Compound & Symmetry & Functional & Cell volume per atom [Å^3/atom] & experiment \\
\hline
NiCrO2 & R-3m & r2SCAN+U & 10.9 & - \\
IrGe & Pnma, no. 62 & DFT (PBE) & 16.0 & volume 15.37 Å³/atom (diffraction) \\
U2MnO2Te2 & P-4m2, no. 115 & DFT (r2SCAN) & 22.6 & - \\
Pd4Fe3Na & Pmmm, no. 47 & DFT (r2SCAN) & 14.7 & - \\